Simulation summary

compound	symmetry	case	functional	result	experimental value
RbNaPbF6	P312	-	r²SCAN	magnetization M 0.0 Bohr magnetons per atom	-
BaAlSi	P-6m2	-	GGA-PBEsol	ω_ln 12.2 meV; clean-limit London penetration depth 75 nm; ξ_0 (clean limit) 106 nm; relative spread of the superconducting gap Δ_k across the Fermi surface 26 %; λ × mean-squared phonon energy 185 meV²	-
MgOsSn4	I4/mcm	-	r²SCAN	calculated density 8.83 g cm⁻³; cohesive energy per atom 3.89 eV/atom; DOS at E_F 0.113 per eV per atom	-
Cs2CuBr4	Pnma	-	r2SCAN+rVV10	volume per atom 36 A^3/atom	volume 37.52 Å³/atom (diffraction)
RbBiHf2O6	P4mm	-	HSEsol	formation energy from the elements -2.7 eV/atom	-
Ca2ScCAs	P4/mmm	-	r²SCAN	magnetization M 0.0 Bohr magnetons per atom	-
Ni3In3Ga4	Im-3m	-	r²SCAN	formation energy from the elements -0.2 eV/atom	-
RbLuW2O8	R-3	-	HSE	magnetization M 0.0 Bohr magnetons per atom	-
CsTl2LuF6	P2_1/c	-	GGA-PBE	theoretical smallest valence-to-conduction band separation at the same k-point 4.30 eV	-
WCo2Ir4Ga	P4/mmm	no spin	r²SCAN	elastic shear modulus 160 GPa; Young's modulus 409 GPa	-
K3P	P6_3cm	-	HSEsol	magnetization M 0.0 Bohr magnetons per atom	-
Mg3Au	P6_3/mmc	-	r²SCAN	volume per atom 20 A^3/atom	volume 19.72 Å³/atom (diffraction)
C15 YFe2	Fd-3m	-	r²SCAN	volume per atom 17 A^3/atom	-
LiAlS2	Pna21	start: r²SCAN	G0W0@r2SCAN	smallest direct quasiparticle gap from G0W0 on top of r2SCAN 6.35 eV; r2SCAN-based G0W0 direct–fundamental gap difference 0.05 eV	-
RbLuSe2	P6_3/mmc	-	r²SCAN	formation energy from the elements -1.9 eV/atom	-
ZnIn2S4	R3m	-	r2SCAN+rVV10	volume per atom 23 A^3/atom	volume 22.90 Å³/atom (diffraction)